Calculated properties

Crystal, Space group, System, Method, Remark, Calculated minimum direct energy gap [eV], expt.
GaAl3N4, Cm, -, DFT-LDA, -, 3.629, "Al0.75Ga0.25N (alloy, wurtzite, P63mc): band gap 5.25 eV (film, 300 K, deep-UV photoluminescence)"
PbHgTe2, P3m1, -, HSE, "doubtful: the step to a band edge, which was taken from another method's bands, may not hold here", 1.078, -
MoW₂S₄Se₂, P3m1, under uniaxial strain of +1% in the [0001] direction, PBE+D3(BJ), -, 1.405, -
ordered PbS₀.₅Se₀.₅, R3̄m, under uniaxial strain of -1% in the [11̄00] direction, HSE, -, 0.940, "unstrained PbS0.5Se0.5 (alloy, Fm-3m): band gap 0.33 eV (300 K)"
SnPbCa₂O₆, I4/m, -, GGA-PBE, -, 0.865, -
Se₂SiO₆, P2₁/c, -, PW91, -, 4.350, -
wurtzite CdS, -, -, HSE06@PBE, -, 1.974, band gap 2.5 eV
WMoSe4, P-6m2, -, DFT-LDA, -, 1.276, "WMoSe4 (alloy, P63/mmc): smallest direct gap 1.6 eV (80 K, reflectance)"
ordered AlP₀.₅As₀.₅, R3m, -, r²SCAN, -, 2.633, -
RbBr, Pm-3m, +2.25% shear strain between [001] and [110], GW (G0W0@PBE), -, 7.049, unstrained RbBr (Fm-3m): band gap 7.2 eV
C, Fd-3m, +1.5% biaxial strain in the (111) plane, r²SCAN, -, 5.590, unstrained C (Fd-3m): smallest direct gap 7.3 eV (ultraviolet reflectance with Kramers-Kronig analysis)
ordered Cd₀.₅Zn₀.₅Se, P3m1, with the lattice vectors of CdZnS₂, HSE06@PBE, -, 1.914, "unstrained Cd0.5Zn0.5Se (alloy, F-43m): band gap 2.1 eV (experimental value quoted from Adachi's 2009 compilation)"
TaCu₃Te₄, P4̄3m, -, DFT-LDA, -, 1.550, -
rock-salt SrO, Fm3̄m, -, HSE06@PBE, -, 5.092, "smallest direct gap 5.79 eV (at X, at an unstated temperature, by optical measurements, on a single crystal)"
BiF₃, Pnma, "biaxially strained by +2% in the (001) plane, cell otherwise fixed", GGA-PBEsol, -, 5.144, -
HfO₂, Pca2₁, under uniaxial strain of +1% in the [100] direction, WC, -, 4.611, unstrained HfO2 (phase not stated): smallest direct gap 5.9 eV
Tl2MoO6, P-31m, on the lattice of In2MoO6, HSE06@PBE, -, 3.269, -
Sr2HfZrO6, P4/mmm, at 6 GPa, vdW-DF-cx, -, 3.707, -
HfZrO4, Cmmm, +1% biaxial strain in the (001) plane, GW (G0W0@PBE), -, 5.068, -
PbZnSSe, R3m, -, PBE0, -, 1.828, -
4H-ZnS, P63mc, started as P63mc (form 1), HSE, -, 3.441, band gap 3.85 eV (4H)
Rb2TeO3, C2/m, -, HSE06@PBE, -, 4.988, -
Al₂InN₃, P3m1, with the lattice vectors of GaAl₂N₃, PBE+SOC, -, 1.533, -
PbFCl-type BaFI, -, under uniaxial strain of -1.5% in the [110] direction, PBE+D3(BJ), doubtful: it relaxed to a cell whose proportions differ from the given one's by over 8%, 4.125, -
cubic perovskite HfSrO₃, -, -, mBJ, -, 5.648, "HfSrO3 (Pnma): band gap 6.1 eV (film, spectroscopic ellipsometry)"
ZnHgCdS₃, P3m1, -, HSE03, "doubtful: differences from other cells or methods may come from unequal k-meshes, smearings or other settings", 1.366, -
KSbF₆, P4₂/mcm, external pressure of 5 GPa, revTPSS, -, 5.549, -
t-ZrO₂, -, ε_biax = +1.2% in the (001) plane, GGA-PBEsol, -, 3.835, "ZrO2 (tetragonal, P42/nmc): smallest direct gap 5.87 eV (film, nanostructure, 5 nm layers in Al2O3 nanolaminate, Al2O3 absorption subtracted, optical transmission and reflection)"
Cd8S5Se3, Pm, +0.5% uniaxial strain along [001], PBE+D3(BJ), -, 1.090, -
ordered In₀.₆Al₀.₄P₀.₄As₀.₆, R3m, -, rSCAN, -, 1.036, -
Mg₂RbAsS, I4̄m2, -, r2SCAN0, -, 2.586, -
Ga₃AlP₃N, R3m, -, HSEsol, -, 0.992, -